tetragonal Cu₃Te₂ (space group P4mm, no. 99) by WC -> heat of formation 0.1 eV/atom
15R-ZnS by rev-vdW-DF2 (remark: doubtful: it includes the strain energy of another functional's geometry) -> heat of formation -0.9 eV/atom [experimental value: ZnS (zincblende, F-43m): formation enthalpy = -206 kJ/mol (298.15 K)]
monoclinic Tb₂MnGe₂ (space group C2/m, no. 12) by DFT-PBE -> heat of formation -0.7 eV/atom
Zn2Sn2GeO8 (space group C2/m) by DFT-r2SCAN -> heat of formation -1.7 eV/atom
monoclinic HfZrGe₂O₈ (space group Pm, no. 6) by DFT-PBE -> heat of formation -2.5 eV/atom
rhombohedral CdNiSeTe (space group R3m, no. 160) by DFT-PBEsol -> heat of formation -0.1 eV/atom
rhombohedral Ga₄In₃Sb₇ (space group R3m, no. 160) by DFT-PBEsol -> heat of formation -0.1 eV/atom
monoclinic Tl₄Ga₄SSe₇ (space group Pm, no. 6) by DFT (LDA) (remark: doubtful: it includes the strain energy of another functional's geometry) -> heat of formation -0.3 eV/atom
trigonal LiPdGaH₆ (space group P-31c, no. 163) by DFT-PBEsol -> heat of formation 0.0 eV/atom
orthorhombic VMo₃Se₈ (space group Imm2, no. 44) by rev-vdW-DF2 -> heat of formation -0.7 eV/atom
monoclinic In₅Ga₃P₃Sb₅ (space group Pm, no. 6) by PET-OMAD-S (machine-learned potential) -> heat of formation -0.1 eV/atom
γ-TiCu by revPBE -> heat of formation -0.1 eV/atom [experimental value: formation enthalpy = -22.2 kJ/mol (powder, calorimetry)]
hexagonal SnSSe (space group P6₃mc, no. 186) by DFT-PBE (remark: doubtful: it includes the strain energy of another functional's geometry) -> heat of formation -0.3 eV/atom
Fe3Au3O8 (space group R32) by DFT-PBE (remark: doubtful) -> heat of formation -0.4 eV/atom
cubic La₄Se₃S (space group Pm-3m, no. 221) by PET-OMat-S (machine-learned potential) -> heat of formation -2.0 eV/atom
trigonal W₂SeTe₃ (space group P-3m1, no. 164) by PBE+D3(BJ) -> heat of formation -0.2 eV/atom